Within DFT-PBE, rhombohedral MgSe2Zn [R3m] is found to have a formation energy from the elements of -1.0 eV atom⁻¹.
Within PBE+D3(BJ), trigonal BiClCuP [P3m1] is found to have a formation energy from the elements of -0.2 eV atom⁻¹.
Within DFT-r2SCAN, hexagonal I2PPbY [P-6m2] (remark: doubtful: it includes the strain energy of another functional's geometry) is found to have a formation energy from the elements of -0.7 eV atom⁻¹.
Within PET-MAD-S 1.6 (machine-learned potential), tetragonal AlAs6In5 [P-4m2] is found to have a formation energy from the elements of -0.4 eV atom⁻¹.
Mo2CoPtSi2 [R-3m] was studied in DFT (LDA), where its formation energy from the elements equals 0.1 eV atom⁻¹.
Within DFT-PBE, Au4InSi [C2] is found to have a formation energy from the elements of 0.0 eV atom⁻¹.
Within DFT-r2SCAN, cubic AlCTa3 [Pm-3m] is found to have a formation energy from the elements of -0.2 eV atom⁻¹.
Within MACE-MPA-0 (machine-learned potential), VPt2S3Se3 [P3m1] (remark: doubtful: it includes the strain energy of another functional's geometry) is found to have a formation energy from the elements of -0.4 eV atom⁻¹.
Within DFT-r2SCAN, tetragonal SiSn3 [P-4m2] is found to have a formation energy from the elements of 0.1 eV atom⁻¹.
Within MACE-MPA-0 (machine-learned potential), tetragonal OSb2Sc4 [I4/mmm] is found to have a formation energy from the elements of -1.5 eV atom⁻¹.
Within DFT-r2SCAN, tetragonal Ge3Hf [I4/mmm] is found to have a formation energy from the elements of -0.1 eV atom⁻¹.
Within DFT-r2SCAN, TiSb [P63/mmc] (started as wurtzite) is found to have a formation energy from the elements of -0.2 eV atom⁻¹. Measurements on TiSb (P63/mmc) find a formation enthalpy of -0.7286 eV/atom (combustion calorimetry).
Within DFT-r2SCAN, zinc-blende SiSn is found to have a formation energy from the elements of 0.1 eV atom⁻¹.
Within DFT-PBE, monoclinic IrPt7Si8 [Pm] is found to have a formation energy from the elements of -0.7 eV atom⁻¹.
Within SevenNet-l3i5 (machine-learned potential), cubic lithium monosilicide (LiSi) [Fd-3m] is found to have a formation energy from the elements of 0.1 eV atom⁻¹. In experiments on LiSi (I41/a), the formation enthalpy is -36.61 kJ/mol (powder, 298 K).
monoclinic As2In3Sb [Cm] (ordered Cm structure with 50% unlike-atom pairs) was studied in MACE-MPA-0 (machine-learned potential), where its formation energy from the elements equals -0.2 eV atom⁻¹.